Q: What does rigid-ion Morse (force field) give for TiSiO4 (C2)?
A: The cell volume per atom is 20 Å³/atom.

Q: What does DFT-PBEsol give for Al<sub>4</sub>AsP<sub>3</sub>O<sub>16</sub> (I-4)?
A: The formation energy from the elements is -2.6 eV/atom.

Task: estimate the PW91 result for a (100)-oriented SrHBr surface (P4/nmm) (12.5 Å film).
Answer: electron affinity 1.6 eV

Task: estimate the DFT-PBE result for the (100) surface of stishovite (SiO2) (P42/mnm) (6.4 Å film).
Answer: electron affinity 4.1 eV
In experiments on SiO2 (amorphous), the electron affinity is 0.9 eV (300 K, approximate).

Q: What does SevenNet-0 (machine-learned potential) give for ZnS (Cmc2<sub>1</sub>)?
A: The cell volume per atom is 20 Å³/atom.
When ZnS (10-layer polytype, P63mc) is measured, the volume is 19.76 Å³/atom (diffraction).

Task: estimate the DFT (LDA) result for a (110)-oriented fluorite-type CoSi<sub>2</sub> surface (Fm-3m) (9.4 Å film).
Answer: WF 5.1 eV
Experiment gives CoSi2 (Fm-3m) a work function of 4.77 eV (photoemission in ultrahigh vacuum).

Q: What does DFT-r2SCAN give for the (010) surface of Ta3CN2 (Cm) (4.4 Å film)?
A: The WF is 4.3 eV.

Task: estimate the DFT (LDA) result for AlCu (C2/m).
Answer: mean density of states in a window of roughly ±0.2 eV centred on E<sub>F</sub> 0.328 states/eV per atom

Q: What does DFT-PBE give for a (101)-oriented Rh<sub>2</sub>Cu surface (I4/mcm) (9.1 Å film)?
A: The mean nearest-neighbour distance is 2.486 Å, the separation of the film's two opposite outermost atomic planes is 8.335 Å and the minimum atomic pair distance r<sub>min</sub> is 2.401 Å.

Q: What does PET-OMat-S (machine-learned potential) give for a (110)-oriented NiCuSi surface (F-43m) (3.8 Å film)?
A: The surface energy γ is 1.3 J m-2.

Task: estimate the DFT-PBE result for a sheet of Al5GaSe4S2.
Answer: formation energy from the elements -0.7 eV/atom

Task: estimate the WC result for a (10-10)-oriented CuZn surface (R-3m) (4.5 Å film) (remark: doubtful: it includes the strain energy of another functional's geometry).
Answer: surface energy γ 1.8 J m-2

Q: What does AM05 give for the Sb<sub>Si</sub> defect in Al<sub>2</sub>GeSiO<sub>7</sub> (Cm) (1 in 4) (remark: doubtful: it includes the strain energy of another functional's geometry)?
A: The substitution energy is 6.9 eV.

Task: estimate the DFT-PBE result for In<sub>2</sub>GaAlN<sub>4</sub> (Pm).
Answer: Ga–neighbour distance averaged over the 4 closest atoms 1.980 Å and In–neighbour distance averaged over the 4 closest atoms 2.173 Å

Q: What does PET-OMat-S+D3(BJ) (machine-learned potential) give for a 2D slab of Bi<sub>2</sub>Sb<sub>4</sub>Se<sub>3</sub>Te<sub>6</sub> (C2/m) (1 layer)?
A: The formation energy from the elements is -0.2 eV/atom.

Q: What does PBE+U give for a (010)-oriented HfTiO<sub>4</sub> surface (P2<sub>1</sub>/m) (7.3 Å film) (remark: doubtful: the cells may differ in a second way, such as a distortion that only some of them made, so their differences needn't come from the stated change)?
A: The electron affinity is 3.7 eV.

Task: estimate the DFT-PBEsol result for a (010)-oriented HfZrO<sub>4</sub> surface (P2<sub>1</sub>/m) (7.1 Å film).
Answer: calculated band gap 3.5 eV

Q: What does MACE-MPA-0 (machine-learned potential) give for the N<sub>S</sub> defect in ZrOS (P2<sub>1</sub>3) (1 in 8)?
A: The substitution energy is 2.0 eV.

Task: estimate the rev-vdW-DF2 result for WMo<sub>3</sub>S<sub>5</sub>Se<sub>3</sub> (Pm) (remark: doubtful).
Answer: effective mass of electrons 0.66 m₀

Task: estimate the PBE0@PBE result for a sheet of β-MgCl2 (P-3m1) (4 layers).
Answer: calculated band gap 7.8 eV
As measured, bulk MgCl2 (R-3m) has a band gap of 9.2 eV.

Task: estimate the DFT-PBE result for the neutral N<sub>i</sub> defect in ZrNbC<sub>2</sub> (R-3m) (28-atom cell).
Answer: mean density of states in a window of roughly ±0.4 eV centred on E<sub>F</sub> 0.278 states/eV per atom

Q: What does DFT-PBE give for a (001) film of MoGe2 (about 12 Å thick, with Al for the outermost Ge)?
A: The mean density of states in a window of roughly ±0.2 eV centred on E<sub>F</sub> is 0.778 states/eV per atom.

Q: What does DFT (LDA) give for an isolated sheet of tetragonal CoFeTe2 (P-4m2) (layer number N = 1) (remark: doubtful)?
A: The cleavage energy is 0.5 J m-2.

Task: estimate the SevenNet-l3i5 (machine-learned potential) result for a neutral H interstitial in TaSnS4 (P-3m1) (24-atom cell, from the pure elements) (remark: doubtful: it includes the strain energy of another functional's geometry).
Answer: E<sub>f</sub> 0.8 eV